| compound | space group | system | functional | result | expt. |
|---|---|---|---|---|---|
| Sc3CuZn3Si2 | P-62m | - | GGA-PBEsol | average volume per atom 15.8 Å^3/atom | - |
| lithium cobalt phosphate (LiCoPO4) | C2/c | - | GGA-PBEsol | maximum local spin moment 2.546 Bohr magnetons | LiCoPO4 (olivine, Pnma): ordered moment 3.35 μB (for Co) |
| SrMgZn2Ge2 | P-3m1 | neutral Mg antisite on the Ge site (Mg_Ge), relative to the pure elements, supercell of 24 atoms | SOGGA | ΔE_f 1.43 eV | - |
| ordered In0.2Al0.8As0.6Sb0.4 | Imm2 | - | PBEsol+D3 | theoretical smallest direct gap 0.914 eV | - |